First-principles data

rhombohedral HgZnSSe (space group No. 160) | Stillinger-Weber (force field) | mean atomic volume: 24.0 Å^3/atom
ReO3-type tungsten trioxide, +0.8% axial strain in the [001] direction | SevenNet-l3i5 (machine-learned potential) | mean atomic volume: 14.5 Å^3/atom [experimental value: unstrained WO3 (P21/c): volume = 13.22 Å³/atom (diffraction)]
tetragonal RuHfPb$_2$O$_6$ (space group No. 123), at 5 gigapascals | MACE-MPA-0 (machine-learned potential) | mean atomic volume: 13.3 Å^3/atom
trigonal TaSi$_5$C$_6$ (space group No. 156) | DFT-LDA | mean atomic volume: 10.8 Å^3/atom
Chevrel-type Mo$_6$LuS$_8$ | vdW-DF2 | mean atomic volume: 19.7 Å^3/atom
hexagonal MoWP2I2 (space group P-6m2) | DFT-LDA | mean atomic volume: 19.3 Å^3/atom
14H-silicon carbide (space group No. 156) | CHGNet 0.3.0 (machine-learned potential) | mean atomic volume: 10.5 Å^3/atom [experimental value: volume = 10.35 Å³/atom (diffraction)]
tetragonal TiZrBa$_2$O$_6$ (space group No. 123), biaxially strained by +0.75% in the (001) plane | rigid-ion Morse (force field) | mean atomic volume: 13.9 Å^3/atom
orthorhombic ordered Zr$_{0.5}$Ti$_{0.5}$Si (space group No. 26), +1% axial strain in the [100] direction | DFT-LDA | mean atomic volume: 15.8 Å^3/atom
trigonal ordered Si$_{0.125}$Ge$_{0.875}$ (space group No. 156) | GGA-PBEsol | mean atomic volume: 22.5 Å^3/atom
cubic iron (Fe) (space group No. 225) | GGA-PBEsol (remark: doubtful) | mean atomic volume: 9.9 Å^3/atom [experimental value: volume = 11.58 Å³/atom (diffraction)]
monoclinic Sn$_2$Pb$_2$S$_3$Se (space group No. 6) | GGA-PBE | mean atomic volume: 27.4 Å^3/atom
orthorhombic Ga4TeSeS2 (space group Fmm2) | MACE-MPA-0 (machine-learned potential) | mean atomic volume: 25.3 Å^3/atom
Cd4S2SeTe (space group R3m), -2% biaxial strain in the (0001) plane | PET-OMat-S (machine-learned potential) | mean atomic volume: 28.8 Å^3/atom
orthorhombic nickel arsenide (NiAs) (space group No. 36) | GGA-PBEsol | mean atomic volume: 13.9 Å^3/atom [experimental value: volume = 14.27 Å³/atom (diffraction)]
hexagonal AlLiPF (space group No. 186) | PET-MAD-S 1.6 (machine-learned potential) | mean atomic volume: 13.4 Å^3/atom
raspite (PbWO4) (space group P21/c), +0.5% uniaxial strain along [100] | PET-OMat-S (machine-learned potential) | mean atomic volume: 16.0 Å^3/atom [experimental value: unstrained PbWO4 (P21/c): volume = 14.89 Å³/atom (diffraction)]
alpha-lithium aluminate, -1% axial strain in the [0001] direction | rigid-ion Morse (force field) | mean atomic volume: 7.9 Å^3/atom [experimental value: unstrained LiAlO2 (P41212): volume = 10.52 Å³/atom (diffraction)]
rock-salt SnSe (space group Fm-3m) | r²SCAN | mean atomic volume: 27.1 Å^3/atom [experimental value: volume = 27.27 Å³/atom (diffraction)]
cubic TiSnBa$_2$O$_6$ (space group No. 225) | GGA-PBEsol | mean atomic volume: 13.3 Å^3/atom
hexagonal Nb$_2$TaVN$_4$ (space group No. 187), ordered, space group P$\bar{6}$m2, 18% unlike pairs | r²SCAN | mean atomic volume: 10.3 Å^3/atom
hexagonal yttrium oxide (Y$_2$O$_3$) (space group No. 191), initially P$\bar{6}$2m | GGA-PBEsol | mean atomic volume: 18.2 Å^3/atom [experimental value: Y2O3 (Ia-3): volume = 14.81 Å³/atom (diffraction)]
trigonal Al$_2$Ni (space group No. 164) | GGA-PBEsol | mean atomic volume: 13.5 Å^3/atom
rhombohedral Ag$_4$As$_4$Se$_7$S (space group No. 160) | SevenNet-l3i5 (machine-learned potential) | mean atomic volume: 21.8 Å^3/atom
orthorhombic Al$_3$Mg (space group No. 65) | GGA-PBEsol | mean atomic volume: 17.5 Å^3/atom
EuGe2-type CaSi2 (space group P-3m1) | r²SCAN | mean atomic volume: 21.5 Å^3/atom [experimental value: volume = 22.25 Å³/atom (diffraction)]
SiZr3O8 (space group Pmmm) | MACE-MPA-0 (machine-learned potential) | mean atomic volume: 10.5 Å^3/atom
orthorhombic ordered W$_{0.5}$Mo$_{0.5}$ (space group No. 67), biaxially strained by +0.8% in the (001) plane | EAM (force field) | mean atomic volume: 15.9 Å^3/atom
hexagonal manganese telluride (MnTe) (space group No. 194), at 6 gigapascals | GGA-PBEsol | mean atomic volume: 18.6 Å^3/atom [experimental value: MnTe (P63/mmc) at ambient pressure: volume = 24.89 Å³/atom (diffraction)]
epsilon-FeSi (space group P213), +2% biaxial strain in the (111) plane | SevenNet-l3i5 (machine-learned potential) | mean atomic volume: 11.3 Å^3/atom
Na2Li3F5 (space group I4/mmm), -1.5% biaxial strain in the (001) plane | GGA-PBE | mean atomic volume: 10.4 Å^3/atom
cubic Ru$_2$SrBaO$_6$ (space group No. 225) | SevenNet-l3i5 (machine-learned potential) | mean atomic volume: 13.1 Å^3/atom